DFT results

compound & space group & system & expt. & functional & remark & result \\
\hline
hexagonal close-packed potassium & - & - & - & PBEsol & - & ab-plane ρ × λ 21.60 10⁻¹⁶ Ω m²; ρ$_{0λ}$ along c 21.84 10⁻¹⁶ Ω m² \\
intermetallic TaAg$_{3}$ & Pm$\bar{3}$m, no. 221 & - & - & PET-OMAD-S (machine-learned potential) & - & lowest zone-center optical phonon frequency (negative if imaginary) 89.61 cm-1 \\
ordered Cd$_{0.5}$Hg$_{0.5}$Te & P3m1, no. 156 & - & - & PBE & - & calculated minimum direct band gap 0.168 eV \\
rutile tin dioxide & P4$_{2}$/mnm, no. 136 & pressure: 3 GPa & SnO2 (P42/mnm) at ambient pressure: band gap = 3.5 eV (approximate) & LDA & - & calculated minimum direct band gap 1.278 eV \\
BaAlSi (barium aluminum silicide) & P$\bar{6}$m2, no. 187 & in the unit cell of BaAlGe & - & PBEsol & - & conduction-electron mean free path at 300 K 2.973 nm \\
B3 aluminum phosphide & - & +1.6% biaxial strain parallel to (110) & - & PET-OMAD-S (machine-learned potential) & - & mean atomic volume 20.9 Å³/atom \\
rock-salt potassium fluoride & - & pressure: 3 GPa & KF (Fm-3m) at ambient pressure: volume = 19.11 Å³/atom (diffraction) & WC & - & mean atomic volume 17.5 Å³/atom \\
ordered In$_{0.5}$Al$_{0.5}$N & R3m, no. 160 & - & - & PBEsol & - & lowest zone-center optical phonon frequency (negative if imaginary) 139.0 cm-1; mean κ$_{lat}$ (T = 300 K) 79.78 W/m-K; phonon thermal conductivity perpendicular to the c-axis at 300 K 87.94 W/m-K; lattice thermal conductivity κ$_{L}$ along c at 300 K 63.46 W/m-K; average κ$_{L}$ at 300 K (isotopically pure) 80.62 W/m-K \\
antifluorite lithium selenide & - & +2% axial strain along [111] at fixed cross-section & - & WC & - & calculated energy gap 2.80 eV \\
NaCl-type yttrium monosulfide & - & - & - & PBEsol & without LO-TO splitting & maximum zone-center phonon frequency (no LO-TO splitting) 300 cm-1 \\
intermetallic ZrCoBi & F$\bar{4}$3m, no. 216 & - & - & AM05 & - & calculated minimum direct band gap 1.757 eV \\
δ-tungsten mononitride & P$\bar{6}$m2, no. 187 & - & - & PET-OMAD-S (machine-learned potential) & - & c$_{44}$ 79.69 GPa; Poisson's ratio (Voigt–Reuss–Hill average) 0.351; longitudinal acoustic velocity (polycrystalline average) 5.655 km/s; transverse wave speed c$_{T}$ in a polycrystalline solid 2.708 km/s; Debye temperature Θ$_{D}$ from the average sound velocity 419.3 K \\
OsO2 & P42/mnm & +3% biaxial strain in the (001) plane & - & r2SCAN & - & calculated energy gap 0.00 eV \\
O3-ScNaO$_{2}$ & R$\bar{3}$m, no. 166 & +2% biaxial (0001) strain at constant perpendicular cell length & - & PBEsol & doubtful & hole conductivity effective mass (directional harmonic mean) 0.972 mₑ \\
Na2ClF & P4/mmm & - & - & HSE06 & - & calculated energy gap 6.97 eV \\
intermetallic Zr$_{2}$Ga & I4/mcm, no. 140 & - & band gap = 0 eV (C16, a metal, no gap) & r2SCAN & - & calculated energy gap 0.00 eV \\